β-lithium antimonide, -0.8% strain applied along the [110] axis / PBE0@PBE / calculated smallest direct gap: 3.817 eV; vs experiment: Li3Sb (Fm-3m): smallest direct gap = 3.1 eV (film, optical)
3C-silicon carbide, 8 GPa / PET-OMAD-S (machine-learned potential) (remark: without LO-TO splitting) / highest zone-center phonon: 813 cm⁻¹; vs experiment: SiC (3C (zinc blende), F-43m) at ambient pressure: highest zone-centre phonon = 797.5 cm⁻¹ (292 K, FTIR reflectance)
hcp silver (space group P6_3/mmc) / PET-OMAD-S (machine-learned potential) / shear modulus (Hill average): 40.88 GPa / Young's modulus (Hill average): 109.6 GPa / elastic constant C11: 174.0 GPa / elastic constant C12: 89.49 GPa / elastic constant C13: 80.68 GPa / elastic constant C33: 183.2 GPa; vs experiment: Ag (Fm-3m): shear modulus = 28 GPa (approximate); Ag (fcc, Fm-3m): Young's modulus = 76 GPa (293 K)
InAlP2 (space group P3m1) / PBEsol on HSE06 bands + spin-orbit coupling / hole mobility at 300 K (in the basal plane): 181.4 cm²/(V s) / hole mobility at 300 K (along c): 76.41 cm²/(V s) / hole mobility at 300 K (in the strained plane, on average): 181.4 cm²/(V s) / hole mobility at 300 K (normal to the strained plane): 76.41 cm²/(V s)
fcc calcium (space group Fm-3m), biaxially strained by -1% in the (111) plane / PBEsol / phonon-limited resistivity at 300 K: 10.3 μΩ cm; vs experiment: unstrained Ca (fcc, Fm-3m): resistivity = 3.43 μΩ cm
CdCSe3 (space group R-3c) / r2SCAN / electron effective mass: 0.34 electron masses
LiCdP (space group F-43m), on the lattice of LiZnP / GW (G0W0@PBE) / calculated band gap: 1.58 eV; vs experiment: unstrained LiCdP (half-Heusler, F-43m): band gap = 1.3 eV
rhombohedral lead cyanamide (space group R-3m), in the CaCN2 lattice / PBE0@PBE / calculated smallest direct gap: 3.125 eV
rocksalt strontium telluride / PBE0 / calculated smallest direct gap: 3.991 eV; vs experiment: smallest direct gap = 3.6 eV (optical spectroscopy)
TaTi2C2N (space group P-3m1) / PET-OMat-S (machine-learned potential) / formation energy: -1.14 eV per atom
D022 niobium trialuminide, -1% strain applied along the [110] axis / PBE / density of states within about 0.2 eV of the Fermi level: 0.134 states/eV per atom / energy relative to the unstrained cell: 1.527 meV/atom / uniaxial stress, positive in tension: -3.070 GPa
cubic Na3SbSe4 (space group I-43m) / r2SCAN / volume: 26.2 Å³ per atom; vs experiment: volume = 26.38 Å³/atom (diffraction)
graphite (C) (space group P63/mmc), +2.4% biaxial strain in the (0001) plane, other dimensions held / PBE+D2 / energy relative to the unstrained cell: 36.64 meV/atom / mean in-plane stress, positive in tension: 27.35 GPa
hexagonal Cu2La (space group P6/mmm), in the LaGa2 lattice / PBEsol / mean distance to the nearest neighbour: 2.744 Å / mean distance from the Cu site to its 3 nearest neighbours: 2.467 Å
cubic LaS4Y3 (space group Pm-3m) / PBEsol / longitudinal speed of sound in a polycrystal: 5.551 km/s / transverse speed of sound in a polycrystal: 2.944 km/s / elastic Debye temperature: 352.5 K
cubic PdSiZr (space group F-43m) / PET-OMAD-S (machine-learned potential) / formation energy: -0.81 eV per atom
wurtzite BP (space group P63mc) / PBEsol / electron effective mass: 0.34 electron masses; vs experiment: BP (zincblende, F-43m): electron mass = 0.67 m_e (300 K)
cubic N4TiZr3 (space group Pm-3m) / vdW-DF-cx / density of states within about 0.2 eV of the Fermi level: 0.388 states/eV per atom
B2 AuZn (space group Pm-3m) / PBEsol / density of states within about 0.2 eV of the Fermi level: 0.232 states/eV per atom / mean Fermi velocity: 14.81 10⁵ m/s / Drude plasma energy (mean over directions): 9.469 eV / resistivity times mean free path, ρλ (mean over directions): 8.177 10⁻¹⁶ Ω m²
Ir3Rh (space group P-6m2) / PBE (remark: doubtful) / mean Fermi velocity: 4.648 10⁵ m/s
tetragonal Al2PSb (space group P-4m2) / PBEsol / density: 3.494 g/cm³ / mean distance to the nearest neighbour: 2.473 Å / mean distance from P to its 4 nearest neighbours: 2.425 Å / mean distance from Sb to its 4 nearest neighbours: 2.617 Å
fluorite-type LuH2 (space group Fm-3m) / r2SCAN / volume: 10.4 Å³ per atom; vs experiment: volume = 10.62 Å³/atom (diffraction)
rocksalt rubidium iodide (space group Fm-3m) / PBE+D3 / volume: 50.8 Å³ per atom; vs experiment: volume = 49.21 Å³/atom (diffraction)
KI (space group Fm-3m) / HSE06@PBE / calculated band gap: 4.94 eV; vs experiment: band gap = 6.0 eV (rocksalt)